Compound & Space group & Functional & Mean atomic volume [Å³/atom] & expt. \\
\hline
CaZnAsH & P3m1 & PBE & 17.3 & - \\
HBrO & Pnma & optB86b-vdW & 18.6 & - \\
MnPtF8 & Imm2 & PBE & 13.1 & - \\
CoAsTe & Pmn2_1 & PBE & 18.7 & - \\
RbBa2Br5 & P2_1/c & HSEsol & 35.6 & - \\
Ca2As & I4/mmm & r2SCAN & 27.3 & - \\
Te2S7 & C2 & r2SCAN+rVV10 & 26.6 & - \\
Bi4Se3S3 & Pmc2_1 & r2SCAN+D4 & 26.8 & - \\
LuVOs2 & Pm-3m & r2SCAN & 15.8 & - \\
NiF3 & C2/m & r2SCAN+U & 15.1 & - \\
TiBeC & P4/nmm & PBE & 8.7 & - \\
V11Ga2Al3 & P-4m2 & PBE & 13.9 & - \\
monoclinic holmium oxyhydroxide & - & r2SCAN+rVV10 & 10.7 & - \\
Ta4SiTe4 & Ibam & r2SCAN+rVV10 & 26.3 & Ta4SiTe4 (Pbam): volume = 25.67 Å³/atom (diffraction) \\
Ca5Ag3 & I4/mcm & r2SCAN & 29.6 & volume = 30.32 Å³/atom (diffraction) \\
Na2CuF4 & P21/c & PBE & 13.0 & volume = 12.26 Å³/atom (diffraction) \\